Simulation summary

Compound & Space group & System & Method & Remark & Volume per atom [A^3/atom] & lab value \\
\hline
Mg4In3Sn & P4/mmm & - & MS1 & - & 22.9 & - \\
Cl & I4/m & - & PET-MAD-S 1.6+D3(BJ) (machine-learned potential) & - & 29.6 & Cl (Cmce): volume = 28.35 Å³/atom (100 K, diffraction) \\
BaTiSn2O6 & P4mm & - & MACE-MPA-0 (machine-learned potential) & doubtful: it relaxed to a cell whose proportions differ from the given one's by over 8% & 14.4 & - \\
MgCd$_2$Hg$_2$Te$_5$ & Imm2 & biaxial ε$_∥$ = +3%, (001) plane & DFT-PBEsol & - & 34.7 & - \\